Calculated properties

zinc aluminum sulfide (space group P-42m, no. 111) by HSE06 hybrid DFT -> calculated electronic band gap 4.09 eV [expt.: ZnAl2S4 (Fd-3m): band gap 3.5 eV (single crystal, 300 K, optical absorption edge)]
Nb2Ga (space group I4/mmm) by r2SCAN-L -> formation energy -0.21 eV per atom
PbAlRe (space group I4mm, no. 107) by r2SCAN meta-GGA -> softest optical mode frequency at q = 0 (negative if unstable) 99.72 cm-1
Au8PtNi (space group P4/m, no. 83) by HISS -> calculated electronic band gap 0.00 eV
ZrCl4 (space group I-42m) by HISS -> calculated electronic band gap 6.46 eV
Sr2Ba2As2O (space group I4/mmm, no. 139), in the Ba2Ca2As2O lattice by HSE06 hybrid DFT -> calculated electronic band gap 0.93 eV
ordered Hg0.5Zn0.5S (space group Pna21, no. 33), (001)-plane biaxial strain: +1% by Stillinger-Weber (force field) -> average volume per atom 22.5 Å^3/atom
Cu4S3O (space group I-42m, no. 121), under 5 GPa by HSE06 hybrid DFT -> average volume per atom 15.2 Å^3/atom
PdNb3 (space group Cmmm, no. 65) by r2SCAN meta-GGA -> average volume per atom 17.1 Å^3/atom
ordered Ge0.2Si0.8C (space group I-4, no. 82) by HSE06+BSE -> RI at 589 nm (incl. excitons) 2.716
Ta2ZrN (space group P4/nmm, no. 129) by HSE06 hybrid DFT -> calculated electronic band gap 0.00 eV
RuCrVTa (space group P4mm, no. 99) by DFT (PBEsol) -> Debye temperature from elastic wave velocities 410.7 K
LaBaO (space group P4/nmm, no. 129) by HSE12s -> C33 32.12 GPa, C44 4.18 GPa, Poisson's ratio νH in the Hill approximation 0.284, isotropic aggregate VP 3.003 km s⁻¹, transverse sound velocity vt of the polycrystalline aggregate 1.649 km s⁻¹, Debye temperature from elastic wave velocities 159.7 K
Si2SeS2 (space group Cc, no. 9) by N12 (remark: without LO-TO splitting) -> top zone-centre optical mode 587 cm-1
GaCsAsH (space group P3m1, no. 156) by r2SCAN+D3(BJ) -> average volume per atom 24.3 Å^3/atom
CuK4CsO2Se (space group P4/mmm, no. 123), [001] axis strained uniaxially by -0.75% by r2SCAN+D3(BJ)-ATM -> softest optical mode frequency at q = 0 (negative if unstable) 52.81 cm-1, average electronic part of the relative permittivity 3.215, static refractive index n(0) averaged over directions 1.793
BiGaTe3 (space group Cmc21) by HSE06+D3(BJ) -> softest optical mode frequency at q = 0 (negative if unstable) 18.66 cm-1
Cu2Ag3Zr3 (space group P-62m, no. 189) by PET-OMAD-S (machine-learned potential) -> bulk modulus B0 111 GPa
AlSi3C3N (space group Pm, no. 6) by SCAN+rVV10 -> average volume per atom 10.3 Å^3/atom
ordered Ba0.5Ca1.5Zn (space group P4mm, no. 99) by PET-OMat-S (machine-learned potential) (remark: without LO-TO splitting) -> top zone-centre optical mode 163 cm-1
Fr2Mn2BrCl5 (space group Amm2), +1.6% uniaxial strain along [100] by r2SCAN meta-GGA (remark: not the ground state) -> softest optical mode frequency at q = 0 (negative if unstable) 22.78 cm-1
gallium monophosphide (space group P-6m2, no. 187) by SCAN -> electronic density of states near the Fermi level (within about 0.2 eV) 0.353 states/eV per atom, ⟨vF⟩ 11.48 10⁵ m/s
SnAu2Zn (space group Fm-3m, no. 225) by vdW-DF-cx -> average volume per atom 18.6 Å^3/atom
cubic antiperovskite AlLa3N by r2SCAN meta-GGA -> crystal density 5.729 g/cm³, average nearest-neighbour interatomic distance 2.761 angstrom, length of lattice vector a 5.100 angstrom, average nearest-neighbor distance at the 6-coordinate N site 2.550 angstrom [expt.: a = 5.07 Å (cubic, nitrogen-deficient)]